* MgTi2O4 (Cmcm): GFN1-xTB (tight binding) calculated band gap 0.00 eV
* MnNbS₄ (P2/m): rev-vdW-DF2 calculated band gap 0.00 eV
* scandium oxyiodide (Pmmn): GW (G0W0 from HSE06) calculated band gap 4.80 eV
* Pd5Mn2Sb (I4/mmm): DFT (PBEsol) (remark: not the ground state) calculated band gap 0.00 eV
* HfAl₂F₈ (C2/m), lattice fixed to that of HfGa₂F₈: DFT (PBEsol) calculated band gap 2.65 eV
* α-magnesium sesquicarbide, under biaxial strain of -2% in the (001) plane: r²SCANh calculated band gap 2.77 eV
* NOClF4 (I4cm), at 2 GPa: PBEsol+D3(BJ) calculated band gap 1.86 eV
* Sr₂UCu₂S₅ (C2/m), uniaxial strain ∥ [001]: +3%, transverse dimensions constant: DFT (r2SCAN) calculated band gap 0.00 eV
* distrontium cuprate (Immm): r²SCAN+D3(BJ) calculated band gap 0.00 eV [measured: band gap = 1.5 eV (single-chain cuprate)]
* Co₂Cu (I4/mcm): hybrid DFT (HSE06) calculated band gap 0.00 eV
* ordered Mo₀.₃₇₅W₀.₆₂₅ (Im3̄m): hybrid DFT (HSE06) calculated band gap 0.00 eV
* ordered Ga₀.₂Al₀.₈As₀.₄Sb₀.₆ (I4̄m2), under biaxial strain of -1.5% in the (001) plane: hybrid DFT (HSE06) calculated band gap 1.57 eV
* HfPtCuIn (P4₂22): DFT (PBEsol) calculated band gap 0.00 eV
* HfTa2Ge2 (P4/mbm), +2% uniaxial strain along [110]: DFT (PBEsol) calculated band gap 0.00 eV
* Pb2SnZr3O9 (P4/mmm): PBE0@PBE calculated band gap 3.83 eV
* tetradymite-type Bi₂Te₂Se: LDA (VWN) calculated band gap 0.16 eV [measured: band gap = 0.3 eV (n-type)]
* YGe2 (I41/amd): WC calculated band gap 0.00 eV [measured: band gap = 0 eV (Cc (tetragonal), a metal, no gap)]
* YC (Fm-3m): hybrid DFT (HSE06) calculated band gap 0.00 eV
* OsAs6O12 (R-3): HSE06+D3(BJ) calculated band gap 0.00 eV
* Ti₃MoAl₂ (P3̄m1): vdW-DF-C09 calculated band gap 0.00 eV
* rubidium cadmium fluoride (P4/mmm), lattice fixed to that of RbCoF₃: DFT (r2SCAN) calculated band gap 4.00 eV
* chalcopyrite silver indium selenide (I4̄2d), uniaxial strain ∥ [001]: +2.4%, transverse dimensions constant: B1WC calculated band gap 0.85 eV [measured: unstrained AgInSe2 (chalcopyrite, I-42d): band gap = 1.24 eV (direct)]
* Lu2GeTe (I-42d): vdW-DF2 calculated band gap 0.44 eV
* ordered Hg₀.₆Zn₀.₄S (R3m), under biaxial strain of +2% in the (112̄0) plane: hybrid DFT (HSE06) calculated band gap 0.87 eV